A Li-for-Zr substitution in ZrS (P4/nmm) (25% Li doping) was studied in HSE12s, where its DOS within ~0.4 eV of E$_{F}$ equals 0.304 states/eV per atom. Within MACE-MPA-0 (machine-learned potential), Co$_{2}$Ga$_{2}$Sn (P$\bar{3}$m1) is found to have an average volume per atom of 15.4 Å³/atom. The (110) surface plane of BNbO$_{4}$ (F$\bar{4}$3m) (8.1 Å thin film) was studied in DFT-LDA, where its electron affinity (EA) equals 5.44 eV. Within GGA-PBEsol, a neutral H interstitial in Au4Al (I4/m) (25-atom cell, Au-rich) is found to have a formation energy E$_{f}$ of 0.68 eV. An Al-for-B substitution (site 1 of 3) in YB$_{4}$ (P4/mbm) (substituted fraction x = 1/32) was studied in GGA-PBEsol, where its DOS within ~0.4 eV of E$_{F}$ equals 0.127 states/eV per atom. Within r²SCAN+rVV10, an isolated sheet of 4H(a)-TaSe$_{2}$ (4-layer slab) is found to have a theoretical bandgap of 0.00 eV. When bulk TaSe2 (phase not stated) is measured, the band gap is 0 eV (a metal, no gap). Within GGA-PBEsol, a (010) film of TlF (about 9 Å thick, with In for the outermost Tl) is found to have an electron affinity (EA) of 3.27 eV. A (001) slab of Au$_{5}$Zn$_{2}$Ga$_{2}$ (about 10 Å thick, orientation given in the ordered crystal's axes, with platinum in place of the outermost gold) was studied in r2SCAN meta-GGA, where its DOS within ~0.2 eV of E$_{F}$ equals 0.232 states/eV per atom. The (110) surface plane of Ti$_{4}$VGa$_{5}$ (P4/mmm) (7.7 Å thin film) was studied in r2SCAN meta-GGA, where its DOS within ~0.2 eV of E$_{F}$ equals 0.896 states/eV per atom. Within GGA-PBEsol, Zn2GeSe4 (I-42d) is found to have an average electron effective mass of 0.31 m0. Within B3PW91, an In-for-B substitution (site 2 of 2) in Al$_{2}$B$_{3}$N$_{5}$ (I$\bar{4}$m2) (6.67% In doping) is found to have a theoretical max. energy gap near E$_{F}$ of 4.226 eV and a theoretical energy of the lowest unoccupied state relative to the highest occupied state of 4.226 eV. The (101) surface plane of FeCu$_{2}$Al$_{4}$ (I4/mmm) (7.6 Å thin film) was studied in GGA-PBEsol, where its work function Φ equals 4.54 eV. The (010) surface plane of GdSi (Pnma) (7.7 Å thin film) was studied in HISS, where its theoretical bandgap equals 0.00 eV. Within r²SCAN-L, a neutral missing Cd atom (site 5 of 6) in Cd$_{6}$SSe$_{4}$Te (Cm) (36-atom cell, μ$_{i}$ = μ$_{i}$(pure element)) (remark: doubtful: it includes the strain energy of another functional's geometry) is found to have a formation energy E$_{f}$ of 3.25 eV. Within DD-r²SCANH, a Se-for-Br substitution in AcOBr (P4/nmm) (6.25% Se doping) is found to have a theoretical max. energy gap near E$_{F}$ of 3.293 eV, a theoretical energy of the lowest unoccupied state relative to the highest occupied state of 2.598 eV, a total magnetic moment per cell of 1 μB and a largest local spin magnetic moment μ$_{spin}$ of 0.705 μB. The (100) surface plane of CaPt$_{2}$AlSi (P4/nmm) (12.4 Å thin film) was studied in HSE06 hybrid DFT, where its DOS within ~0.2 eV of E$_{F}$ equals 0.397 states/eV per atom. A Ge-for-Al substitution in K$_{2}$H$_{2}$AlOF$_{5}$ (Cmcm) (substituted fraction x = 1/4) was studied in DD-PBE0 (remark: doubtful), where its theoretical max. energy gap near E$_{F}$ equals 5.020 eV. Within HSE06 hybrid DFT, a (100) slab of ZrIn$_{3}$ (approximately 11 Å thick) is found to have a theoretical bandgap of 0.00 eV. Within DFT-LDA, V6AlSn (Pm-3) is found to have a magnetic moment per atom of 0.03 μB/atom. SrV3O8 (C2/m) was studied in SOGGA (remark: doubtful: it includes the strain energy of another functional's geometry), where its heat of formation equals -2.54 eV atom⁻¹. The (100) surface plane of Pd$_{8}$AuZn$_{2}$ (C2/m) (13.1 Å thin film) was studied in r²SCAN+SOC (remark: doubtful: it includes the strain energy of another functional's geometry), where its surface energy γ equals 1.69 J/m2. A Mg-for-Sn substitution in ilmenite-type ZnSnO$_{3}$ (substituted fraction x = 1/8) was studied in GGA-PBEsol, where its theoretical max. energy gap near E$_{F}$ equals 1.509 eV and its theoretical energy of the lowest unoccupied state relative to the highest occupied state equals 0.000 eV. When undoped ZnSnO3 (R-3) is measured, the band gap is 3.7 eV (powder, optical absorption). CuCd$_{2}$GaTe$_{2}$S$_{2}$ (C2) was studied in r2SCAN meta-GGA, where its average electron effective mass equals 0.11 m0. A neutral Au-on-Se antisite in Cs$_{5}$AuO$_{2}$Se (P4/mmm) (supercell of 36 atoms) was studied in HSE06 hybrid DFT, where its theoretical max. energy gap near E$_{F}$ equals 1.703 eV, its total magnetic moment per cell equals 1 μB and its largest local spin magnetic moment μ$_{spin}$ equals 0.007 μB. Sb substituting for Te (site 6 of 7) in W2Mo2STe7 (P1) (1 in 14) was studied in rVV10 (remark: doubtful: it relaxed to a cell whose proportions differ from the given one's by over 8%), where its total magnetic moment per cell equals 0.359 μB and its largest local spin magnetic moment μ$_{spin}$ equals 0.071 μB. Within HLE16, the (100) surface plane of Zr$_{2}$N$_{2}$O (I4/mmm) (12.0 Å thin film) is found to have an E$_{vac}$ − E$_{VBM}$ of 5.75 eV. A Zn-for-Au substitution (next to 2 Si) in Ba$_{2}$Au$_{3}$Si (Pmm2) (substituted fraction x = 1/12) was studied in r²SCAN+rVV10+SOC (remark: doubtful: it includes the strain energy of another functional's geometry), where its ΔE$_{sub}$ equals 0.61 eV. Within r2SCAN meta-GGA, a neutral S-on-Te antisite (site 1 of 6) in Mg$_{2}$Zn$_{5}$STe$_{6}$ (R3m) (42-atom cell, μ$_{i}$ = μ$_{i}$(pure element)) is found to have a formation energy E$_{f}$ of -1.20 eV. The (10$\bar{1}$0) surface plane of GdLa$_{2}$O$_{3}$ (P$\bar{3}$m1) (6.1 Å thin film) was studied in r2SCAN meta-GGA, where its work function Φ equals 3.16 eV. Sb substituting for Bi in Bi2Si3O9 (P63/m) (1 in 4) was studied in GGA-PBEsol, where its theoretical max. energy gap near E$_{F}$ equals 3.503 eV and its theoretical energy of the lowest unoccupied state relative to the highest occupied state equals 3.503 eV. Within r²SCAN+D3(BJ), HfS$_{2}$Br$_{2}$ (C2/m) is found to have a hole effective mass (harmonic mean over directions) of 2.428 m0. Within HSE06 hybrid DFT, Cl substituting for S (site 1 of 2) in Zr6B2CS3 (P-1) (1 in 9) is found to have a DOS within ~0.4 eV of E$_{F}$ of 0.262 states/eV per atom.